Q: What does DFT-HSE06 give for CdH4 (P1)?
A: The theoretical band gap is 0.00 eV.

Q: What does DFT-r2SCAN give for V2Te2O9 (Fdd2, #43)?
A: The theoretical band gap is 2.53 eV.
When V2Te2O9 (Fdd2) is measured, the optical gap is 2.0 eV (roughly, from the cutoff near 620 nm, at an unstated temperature, by optical transmission, on a single crystal).

Task: estimate the DFT-r2SCAN result for Sc6NiRh2 intermetallic (Fmmm, #69).
Answer: theoretical band gap 0.00 eV

Q: What does DFT-r2SCAN give for La2Pd3Zn4In intermetallic (P-4m2, #115)?
A: The theoretical band gap is 0.00 eV.

Task: estimate the DFT-HSE06 result for Na2NdDyS4 (P2/m) (remark: 4f levels left out).
Answer: theoretical band gap 3.09 eV

Task: estimate the r²SCAN+rVV10 result for Ba4NiRh2Zn (P-6m2).
Answer: theoretical band gap 0.00 eV

Task: estimate the DFT-HSE06 result for the barium rhenium oxide Ba16Re6O37 (C2/m, #12).
Answer: theoretical band gap 2.58 eV

Q: What does DFT-HSE06 give for MgFe2P2O8 (C2/c, #15)?
A: The theoretical band gap is 3.45 eV.

Q: What does DFT-r2SCAN give for Ta2Rh3Ir3 intermetallic (Pmmm, #47)?
A: The theoretical band gap is 0.00 eV.

Task: estimate the DFT-HSE06 result for mitrofanovite Pt3Te4.
Answer: theoretical band gap 0.00 eV
As measured, it has a band gap of 0 eV (trigonal layered mitrofanovite, metallic, no gap).

Task: estimate the DFT-HSE06 result for Tm4PbPo4 (C2/m) (remark: 4f levels left out).
Answer: theoretical band gap 0.00 eV

Task: estimate the DFT-HSE06 result for Ce2O(CN2)2 (C2/c).
Answer: theoretical band gap 3.63 eV

Q: What does DFT-r2SCAN give for HfRuPt2 (P4/mmm)?
A: The theoretical band gap is 0.00 eV.

Task: estimate the r²SCAN+rVV10 result for the strontium platinum antimonide Sr3Pt2Sb4 (C2/m, #12).
Answer: theoretical band gap 0.00 eV

Task: estimate the DFT-r2SCAN result for CaRhSn2 intermetallic (Cmcm, #63).
Answer: theoretical band gap 0.00 eV

Task: estimate the DFT-HSE06 result for the silver gold fluoride Ag5AuF8 (I-4, #82).
Answer: theoretical band gap 1.69 eV